crystal & space group & system & functional & remark & result & measured \\
\hline
Cu2B2S3Se & Pc, monoclinic & under uniaxial strain of +3% in the [100] direction & GGA-PBEsol & - & volume 14.7 Å³/atom & - \\
SnGeS3 & P-31m, trigonal & - & rev-vdW-DF2 & - & bulk modulus 31 GPa & - \\
Cs2NaNbOF5 & I4mm, tetragonal & uniaxially strained by +1% along [110], zero transverse strain & SevenNet-0 (machine-learned potential) & - & energy relative to the unstrained cell 0.304 meV/atom; uniaxial stress, positive in tension 0.529 GPa & - \\
Ge4Si5C3 & P3m1, trigonal & - & GFN1-xTB (tight binding) & - & volume 17.3 Å³/atom & - \\
W2CrSe4Te2 & P3m1, trigonal & - & GW (G₀W₀@r2SCAN) & - & calculated smallest direct gap 0.901 eV & - \\
Pd3Ni3Ag2AuSn6 & R3, rhombohedral & -2% biaxial strain parallel to (10-10) & GGA-PBEsol & - & density of states within about 0.4 eV of the Fermi level 0.355 states/eV per atom; energy relative to the unstrained cell 8.897 meV/atom; mean in-plane stress, positive in tension -4.352 GPa & - \\
Ge3Si4C3 & R3m, rhombohedral & under uniaxial strain of +4.5% in the [11-20] direction & GGA-PBEsol & - & volume 15.2 Å³/atom & - \\
CuGa2SbS2 & I-4m2, tetragonal & - & MVS & - & calculated band gap 0.25 eV & - \\
γ-WO3 & - & - & HSE06 & - & lattice constant a 7.691 Å; lattice constant b 7.486 Å; lattice constant c 10.83 Å; density 7.001 g/cm³; mean distance to the nearest neighbour 1.776 Å; β of the conventional cell 135.1 ° & a = 7.297, b = 7.528, c = 7.68 Å (monoclinic, powder, P21/n setting, XRD Rietveld refinement, on the paper's own axes), density = 7.16 g/cm³ (specific gravity) \\
wurtzite GaAs & P63mc, hexagonal & under +3.6% shear between [0001] and [1-100] & bond-order (force field) & - & energy relative to the unstrained cell 3.450 meV/atom; shear stress 1.345 GPa & - \\
C4HP5 & P21/c, monoclinic & - & HSE06+D3(BJ) & doubtful: it includes the strain energy of another functional's geometry & formation energy 0.70 eV/atom & - \\
Ca2SOCl2 & C2, monoclinic & - & HSE06+D3 & - & calculated smallest direct gap 4.359 eV; hole mass (harmonic mean over directions) 1.677 m_e & - \\
Mo2Al2C & P63/mmc, hexagonal & - & PET-OMAD-S (machine-learned potential) & - & lowest optical phonon at the zone centre (negative if imaginary) -87.49 cm⁻¹ & - \\
In3BSb4 & P4/mmm, tetragonal & - & PET-MAD-S 1.6 (machine-learned potential) & without LO-TO splitting & highest zone-center phonon frequency 585 cm-1 & - \\
C34H20F4O2 & P-1, triclinic & P = 6 GPa & rVV10 & doubtful: the cell isn't fully relaxed & volume 8.0 Å³/atom & C34H20F4O2 (P-1) at ambient pressure: volume = 10.09 Å³/atom (93 K, diffraction) \\
SrCu2Ga2 & P4/nmm & - & MACE-MPA-0 (machine-learned potential) & - & volume 19.4 Å³/atom & - \\
SrNb2Se6 & P-31m, trigonal & - & SevenNet-l3i5+D3(BJ) (machine-learned potential) & - & volume 26.5 Å³/atom & - \\
CeIrGe3 & I4mm & - & SevenNet-0 (machine-learned potential) & - & formation energy -0.67 eV/atom & - \\
Co2AgAl & P4/mmm & on the lattice of Co2CuAl & r²SCAN & - & density of states within about 0.2 eV of the Fermi level 0.702 states/eV per atom; mean Fermi velocity 2.770 10⁵ m/s; spin polarisation near the Fermi level -66.36 %; largest spin moment on one atom 1.280 μB & - \\
Ti3Ru2Ga3 & P-62m, hexagonal & - & GGA-PBEsol & - & volume 15.3 Å³/atom & - \\
AuCu2GaS4 & P1 & - & HSE06 & - & calculated band gap 0.00 eV & - \\
Nb5RuGe2 & P-4m2, tetragonal & - & GGA-PBEsol & - & volume 16.0 Å³/atom & - \\
FeRh2Ga3 & P4/mmm, tetragonal & - & HSE06 & - & elastic constant C33 359.1 GPa; elastic constant C44 102.4 GPa; Poisson's ratio (Hill average) 0.287; longitudinal speed of sound in a polycrystal 5.880 km/s; transverse speed of sound in a polycrystal 3.213 km/s; elastic Debye temperature 455.8 K & - \\
Ti3Te4 & C2/m & at 3 GPa & HSE06 & - & calculated band gap 0.00 eV & - \\